Simulation summary

HSE06 gives tetragonal Sr2RuNbO6 [No. 127] a maximum spin magnetic moment on a single atom of 0.863 μ_B.
optB88-vdW gives monoclinic Sn2PtS3Se3 [No. 8] (+2.4% biaxial strain in the (001) plane) a strain energy of 10.27 meV/atom and an average of the two in-plane principal stresses (tension taken as positive) of 2.812 GPa.
PBEsol gives hexagonal Y2InGaO6 [No. 187] (on the lattice of Sc2InGaO6) an electron effective mass m* of 0.41 m0.
PBE gives hexagonal LiI [No. 186] (+2.4% biaxial strain in the (0001) plane, other dimensions held) a strain energy of 3.600 meV/atom and an average of the two in-plane principal stresses (tension taken as positive) of 0.737 GPa.
PBE predicts that trigonal ordered Sn0.5Si0.5O2 [No. 150] has a calculated direct band gap of 2.333 eV.
PBE predicts that orthorhombic WTiO4 [No. 65] (-1% uniaxial strain along [100]) has an a-axis lattice constant of 6.618 Å, a cell length b of 6.918 Å, a c of 2.889 Å, a ρ of 7.423 g/cc, a mean nearest-neighbour (NN) spacing of 1.984 Å and a shortest Ti nearest-neighbour distance of 1.976 Å.
WC gives cubic CsKTeCl6 [No. 216] (+4.5% biaxial strain in the (111) plane) a harmonic average of the effective mass of holes over crystal directions of 2.639 m0.
PBEsol predicts that B2AsSb [P-4m2] has a volume of 15.7 Å³/atom.
PET-OMAD-S (machine-learned potential) predicts that orthorhombic NbTi2Si6 [No. 21] (-1.5% uniaxial strain along [010]) has a strain energy of 2.700 meV/atom and a uniaxial stress σ (positive in tension) of -4.186 GPa.
SCAN predicts that triclinic ordered Ga0.25Al0.75N [No. 1] (Cm order with 42% unlike pairs) (remark: doubtful: it includes the strain energy of another functional's geometry) has a ΔE vs. Pm order of 0.954 meV/atom.
PBEsol predicts that ferroelectric orthorhombic ZrO2 (+2% biaxial strain in the (100) plane) (remark: doubtful) has an electron effective mass m* of 1.59 m0.
mBJ predicts that rhombohedral PbBi2ZrO6 [No. 155] (at 6 GPa) has a harmonic average of the effective mass of holes over crystal directions of 0.710 m0.
MACE-MPA-0 (machine-learned potential) gives cubic TiAg [No. 221] a bulk modulus of 102 GPa.
SevenNet-l3i5 (machine-learned potential) predicts that InGaAl2O6 [Cm] has a polycrystalline shear modulus in the Voigt-Reuss-Hill approximation of 69.67 GPa, an E_VRH of 181.6 GPa, a Poisson's ratio from the Hill-averaged bulk and shear moduli of 0.303, a polycrystalline longitudinal elastic wave velocity v_l of 7.050 km s⁻¹, an aggregate shear-wave velocity V_S of 3.745 km s⁻¹ and a Debye temperature from elastic constants of 557.2 K.
MACE-MPA-0 (machine-learned potential) predicts that tetragonal Sr2TiNbO6 [No. 123] (-1.2% biaxial strain in the (110) plane) has a volume of 12.8 Å³/atom.
vdW-DF-C09 predicts that Ti2CoCu [P4/mmm] has an electronic DOS in a window of about ±0.2 eV centered on the Fermi energy of 1.291 states/eV per atom, an average v_F of 2.379 10⁵ m/s and a maximum spin magnetic moment on a single atom of 0.001 μ_B.
PBEsol gives Ba3ZrTi2O9 [P4/mmm] an a-axis lattice constant of 4.063 Å, a c of 12.10 Å, a ρ of 6.176 g/cc, a mean nearest-neighbour (NN) spacing of 2.163 Å, a shortest O nearest-neighbour distance of 1.946 Å and a distance from oxygen to the furthest atom in its first coordination sphere of 2.132 Å.
revPBE+D3(BJ)+SOC gives trigonal InGa2P3 [No. 156] (-3% uniaxial strain along [0001], other dimensions held) a calculated direct band gap of 1.108 eV.
LAK gives trigonal YInGa2O6 [No. 164] (+1.5% biaxial strain in the (0001) plane) a calculated band gap of 2.67 eV.
r2SCAN predicts that trigonal GaY2BN4 [No. 156] has a calculated direct band gap of 1.413 eV.
PBEsol gives wurtzite HgTe [No. 186] (remark: doubtful) a volume of 34.6 Å³/atom. Measurements on HgTe (F-43m) find a volume of 34.01 Å³/atom (diffraction).
PBEsol predicts that orthorhombic Ni4ZnO5 [No. 71] (-0.75% biaxial strain in the (001) plane) has an a-axis lattice constant of 2.911 Å, a cell length b of 4.156 Å, a c of 14.76 Å, a ρ of 7.071 g/cc, a mean nearest-neighbour (NN) spacing of 2.054 Å and a shortest Ni nearest-neighbour distance of 2.046 Å.
r²SCAN+D4 predicts that MgZn4O5 [C2/m] (-0.5% biaxial strain in the (001) plane) has an electron effective mass m* of 0.25 m0.
PBEsol predicts that cubic RuNi2Pb [No. 225] has a ρ of 12.66 g/cc, a mean nearest-neighbour (NN) spacing of 2.627 Å, an a-axis lattice constant of 6.066 Å and an average distance from the Pb site to its 8 nearest neighbors of 2.627 Å.